## alpha-Si3N4 (space group P31c, #159), (11-20) plane strained biaxially by -1.5%
PET-OMat-S (machine-learned potential) results
volume: 10 Å³/atom
lab value: unstrained Si3N4 (P31c): volume 10.49 Å³/atom (diffraction)

## Sr2ZrVO6 (space group P4/mmm, #123)
PET-OMat-S (machine-learned potential) results
lowest optical phonon at the zone centre (negative if imaginary): -282.1 cm⁻¹

## Ti3Ag (space group Pm-3m)
PBEsol results
volume: 16 Å³/atom
lab value: Ti3Ag (P4/mmm): volume 17.31 Å³/atom (diffraction)

## Ga5Al3Se8 (space group P3m1, #156), (0001) plane strained biaxially by -1%
PBE+D3(BJ) results
mean electron mass: 0.51 m_e

## CsLaTi2Se6 (space group P-6m2, #187)
LAK results
remark: doubtful: it includes the strain energy of another functional's geometry
energy of formation: -1.3 eV/atom

## Sn3Se5S, 2D sheet, +3% in-plane biaxial strain
SevenNet-l3i5 (machine-learned potential) results
energy relative to the unstrained cell: 12.56 meV/atom
mean in-plane stress, positive in tension: 1.426 N/m

## PtS2 (space group P-3m1, #164), uniaxial [11-20] strain of -0.5%
MACE-MPA-0+D3(BJ) (machine-learned potential) results
remark: doubtful: it relaxed to a cell whose proportions differ from the given one's by over 8%
energy relative to the unstrained cell: 0.183 meV/atom
uniaxial stress, positive in tension: -0.638 GPa

## CSi2 (space group P3m1, #156)
r2SCAN results
density of states within about 0.4 eV of the Fermi level: 0.133 states/eV per atom

## CoGaO3 (space group Cmcm, #63)
PBE+U results
energy of formation: -1.7 eV/atom

## KCrAs2O7 (space group C2)
PBE results
mean electron mass: 0.71 m_e

## PbZnSe2 (space group R-3m, #166)
PBEsol results
lattice constant a: 3.986 Å
lattice constant c: 20.02 Å
density: 7.786 g/cm³
mean distance to the nearest neighbour: 2.767 Å
shortest distance from Se to its first shell of neighbours: 2.681 Å
longest distance from Se to its first shell of neighbours: 3.023 Å

## AlSb (space group F-43m)
LDA results
bulk modulus: 56 GPa
lab value: bulk modulus 58.2 GPa (zincblende)

## NbW2MoS8 (space group P3m1, #156), (0001) plane strained biaxially by -0.8%
GFN1-xTB (tight binding) results
density of states within about 0.4 eV of the Fermi level: 0.256 states/eV per atom
energy relative to the unstrained cell: 1.280 meV/atom
mean in-plane stress, positive in tension: -1.635 GPa

## Sc4COCl4, 2D sheet, +3% in-plane biaxial strain
PBEsol results
mean distance to the nearest neighbour: 2.397 Å
height between the outermost atoms: 5.630 Å
shortest distance from Sc to its first shell of neighbours: 2.262 Å
longest distance from Sc to its first shell of neighbours: 2.590 Å

## Fe3Si (space group Pm-3m)
PBE results
density of states within about 0.2 eV of the Fermi level: 0.737 states/eV per atom
mean Fermi velocity: 2.426 10⁵ m/s
spin polarisation near the Fermi level: -62.04 %
largest spin moment on one atom: 2.113 μB
lab value: Fe3Si (Fm-3m): ordered moment 2.4 μB (for Fe)

## CeC3O6H3 (space group R3m), +2% biaxial strain in the (0001) plane, other dimensions held
PBEsol results
remark: doubtful
density of states within about 0.4 eV of the Fermi level: 0.502 states/eV per atom